crystal & symmetry & case & method & remark & result & experiment \\
\hline
epsilon-indium monoselenide & - & uniaxial strain ε = -1% along [0001] & M06-HF & - & theoretical energy band gap 5.80 eV & unstrained InSe (P-6m2): band gap 1.31 eV (4 K, near-band-edge photoluminescence peak) \\
Ta2Se3 & P21/m & +2.4% biaxial strain in the (100) plane & r²SCAN+SOC & - & electronic DOS in a window of about ±0.2 eV centered on the Fermi energy 0.383 states/eV per atom & - \\
BaMgIn3 & I-4m2 & (001) plane strained biaxially by -0.5% & SevenNet-0 (machine-learned potential) & - & volume per atom 30.5 Å³ per atom & - \\
ReMoS3Te & P3m1 & at 6 gigapascals & HSE06+D3(BJ) & without LO-TO splitting & ω_max(Γ) 500 1/cm & - \\